Relaxed structures from a DFT study of Be on Ti's site in TiO2 (I41/amd)

They can include metastable forms and reference structures, such as a clean host or a free molecule. Learned potentials proposed many of the starting structures, and made any amorphous part.

A periodic cell (BeO48Ti23, charge +3, atomic moments summing to 0.9 μB), relaxed in r2SCAN with forces of up to 0.82 eV/Å left:
72
Lattice="0 0 9.58 -7.5551 7.5551 0 -9.4438 -1.8888 4.79" pbc="T T T"
Ti -3.995 2.834 1.112
Ti -7.55 6.314 1.294
O -5.731 2.818 1.608
O -9.378 6.793 1.581
O -3.63 2.823 2.994
O -7.55 6.462 3.225
O -11.297 6.576 3.16
O -7.557 2.67 3.251
Ti -5.626 -0.949 3.585
Ti -5.628 2.804 3.612
Ti -9.437 6.668 3.586
Ti -9.454 2.935 3.699
O -5.559 0.933 3.99
O -1.81 0.953 3.963
O -13.208 4.726 3.993
O -9.431 4.705 3.976
O -5.605 4.679 3.977
O -9.762 0.653 4.224
O -10.014 0.251 5.524
O -9.511 6.6 5.546
O -5.686 -0.944 5.567
O -13.214 2.82 5.58
O -9.429 2.829 5.619
O -5.662 2.828 5.568
O -11.175 0.674 6.03
Ti -5.716 0.927 5.977
Ti -1.981 0.924 5.955
Ti -13.226 4.732 5.981
Ti -9.456 4.745 6.038
Ti -5.642 4.695 5.992
O -7.562 1.012 6.405
O -3.804 0.976 6.363
O -11.336 4.721 6.402
O -7.545 4.737 6.42
O -15.146 4.791 6.379
Be -8.967 1.634 6.474
O -1.898 0.843 7.907
O -9.459 1.165 7.906
O -5.678 0.861 7.978
O -13.228 4.727 7.957
O -9.426 4.717 7.982
O -5.663 4.745 7.984
Ti -7.538 0.874 8.376
Ti -3.788 0.929 8.351
Ti -7.519 4.621 8.37
Ti -15.092 4.678 8.377
Ti -11.343 4.727 8.383
Ti -11.249 0.979 8.457
O -3.827 2.817 8.733
O -7.615 -0.978 8.772
O -7.496 2.807 8.82
O -11.382 2.851 8.82
O -11.327 6.597 8.795
O -7.514 6.656 8.95
O -11.294 0.934 10.347
O -3.764 0.96 10.344
O -7.605 0.878 10.361
O -7.628 4.604 10.434
O -15.053 4.687 10.354
O -11.244 4.727 10.399
Ti -7.465 -1.009 10.747
Ti -7.656 2.674 10.844
Ti -11.339 2.867 10.806
Ti -11.274 6.618 10.761
O -9.441 -1.104 11.096
O -5.63 -0.939 11.163
O -13.202 2.825 11.199
O -9.465 2.746 11.262
O -7.557 -0.887 12.741
O -11.317 2.794 12.812
Ti -9.426 -1.156 12.906
Ti -13.196 2.84 13.177
